Simulation summary

We ran DFT (PBEsol) on In3ScN4 [P3m1] (on the lattice of In3AlN4) and found that its mean nearest-neighbor separation is 2.087 Å and its mean Sc-site bond distance (CN = 4) is 2.058 Å.

We ran DFT (PBEsol) on monoclinic ScCu2InO4 [C2/m] (+3% biaxial strain parallel to (010)) and found that its E(ε) − E(0) is 20.53 meV per atom and its average of the two in-plane principal stresses (tension taken as positive) is 8.297 GPa.

We ran r2SCAN+D3(BJ)-ATM on LiCa3MgB3N6 [R-3m] (+3.6% biaxial strain in the (0001) plane, other dimensions held) and found that its average high-frequency dielectric constant is 4.077, its polarization-averaged long-wavelength refractive index is 2.019 and its double refraction (n_e − n_o) is -0.032.

When tetragonal Ba2PbSnO6 [P4/mmm] (+0.5% biaxial strain parallel to (001)) is calculated with DFT (PBEsol), the E(ε) − E(0) is 0.566 meV per atom and the average of the two in-plane principal stresses (tension taken as positive) is 1.407 GPa.

When rhombohedral CuIn3 [R-3m] is calculated with DFT (PBEsol), the calculated energy band gap is 0.00 eV.

We ran DFT (PBEsol) on GaAl2N3 [C222] (+2% biaxial strain in the (100) plane) and found that its direction-averaged hole mass m_h (harmonic mean) is 0.571 m_0, its E(ε) − E(0) is 6.658 meV per atom and its average of the two in-plane principal stresses (tension taken as positive) is 4.902 GPa.

When TaVS5 [I4mm] is calculated with DFT (PBE), the volume per atom is 31.9 A^3/atom.

We ran GFN1-xTB (tight binding) on cubic ordered Sn0.625Ge0.375 [P-43m] (+2.4% biaxial strain parallel to (001)) and found that its volume per atom is 30.1 A^3/atom.

We ran HSE06@PBE on Tl3NbS2Se2 [Fmm2] (-3.6% biaxial strain in the (001) plane) and found that its calculated energy band gap is 1.99 eV.

When a freestanding sheet of ordered In0.5Ga0.5S is calculated with DFT (PBEsol) (remark: doubtful), the CBM depth below vacuum is 4.15 eV.

We ran DFT (PBEsol) on β-cobalt aluminide (remark: doubtful) and found that its B_0 is 194 GPa. In the lab, CoAl (Pm-3m) shows a bulk modulus of 162 GPa.

When trigonal InAl2N3 [P3m1] (cell parameters taken from GaAl2N3) is calculated with DFT (PBE), the calculated direct band gap is 1.476 eV.